| Formula | Space group | Case | Functional | Volume [Å³ per atom] | expt. |
|---|---|---|---|---|---|
| Sc2Al2B3N7 | No. 44 | - | SevenNet-0 (machine-learned potential) | 9.3 | - |
| TiTaNb2W4 | No. 12 | - | DFT (PBEsol) | 16.2 | - |
| Fe2CoMn3Ni2 | No. 160 | - | PET-OMat-S (machine-learned potential) | 10.8 | - |
| KYS2 | P63/mmc | - | DFT (PBEsol) | 25.0 | KYS2 (R-3m): volume = 25.54 Å³/atom (293 K, diffraction) |
| ordered ZrAuAl0.25Ga0.75 | No. 215 | +1% axial strain in the [001] direction | PET-OMat-S (machine-learned potential) | 21.0 | - |
| BeZnTe2 | No. 115 | ε_biax = -0.75% in the (001) plane | PET-OMat-S+D3(BJ) (machine-learned potential) | 24.7 | - |
| tetragonal BIT | - | under 5 GPa | DFT (PBEsol) | 12.0 | Bi4Ti3O12 (Fmmm) at ambient pressure: volume = 12.97 Å³/atom (diffraction) |
| ZrTi2V6 | No. 12 | under 15 GPa | SevenNet-l3i5 (machine-learned potential) | 13.9 | - |